Calculations on orthorhombic Fe3CoB4 (C2221, #20) with GGA-PBEsol yield a near-Fermi-level density of states (DOS, window half-width ≈ 0.4 eV) of 0.720 states/eV per atom, a spin polarization P close to the Fermi level of -56.43 %, a largest on-site spin moment of 1.430 μ_B and a relative energy vs. Imm2 ordering of 10.40 meV atom⁻¹.

With WC, we obtain for trigonal WMoB4 (P-3m1, #164) (biaxially strained by +2.4% in the (0001) plane) a near-Fermi-level density of states (DOS, window half-width ≈ 0.4 eV) of 0.283 states/eV per atom.

As measured, unstrained Cu4O3 (I41/amd) has an ordered moment of 0.46 μB (single crystal, for Cu, single-crystal neutron diffraction). With GGA-PBE, we obtain for Cu4O3 (I41/amd) (-3% biaxial strain in the (001) plane) a near-Fermi-level density of states (DOS, window half-width ≈ 0.4 eV) of 0.442 states/eV per atom, a spin polarization P close to the Fermi level of 4.94 %, a largest on-site spin moment of 0.291 μ_B, an energy difference ΔE with respect to the unstrained lattice of 8.568 meV atom⁻¹ and an average in-plane stress (tensile positive) of -3.529 GPa.

Calculations on NbMo3S8 (Imm2) (+2.4% biaxial strain in the (010) plane) with PBE+D3(BJ) (remark: doubtful) yield a near-Fermi-level density of states (DOS, window half-width ≈ 0.4 eV) of 0.233 states/eV per atom.